- orthorhombic ditantalum pentoxide (Ta2O5) (space group Pmm2), -1% biaxial strain in the (001) plane: r²SCAN computed lowest direct band-gap energy E_dir 3.194 eV; vs measured: unstrained Ta2O5 (Amm2): band gap 4.0 eV (powder, diffuse reflectance)
- cubic CdPt2Ca (space group Fm-3m): GGA-PBEsol E_form -0.49 eV/atom